HSE06 gives LuCo₃B₂ (P6/mmm) a formation energy of -0.30 eV/atom.
r²SCAN gives rhombohedral BiI₃ a lattice constant c of 21.686 Å. Measurements on it find a = 7.525, c = 20.72 Å (rhombohedral layered, hexagonal setting, X-ray diffraction).
OFR2 predicts that chalcopyrite ZnSnAs2 (I-42d) has a volume of 24.8 Å³/atom. Measurements on it find a volume of 25.04 Å³/atom (diffraction).
r²SCAN+rVV10, at 300 K with vibrations gives rhombohedral Sb₂Te₃ a volume of 33.3 Å³/atom. In experiments on it, the volume is 31.97 Å³/atom (302 K, diffraction).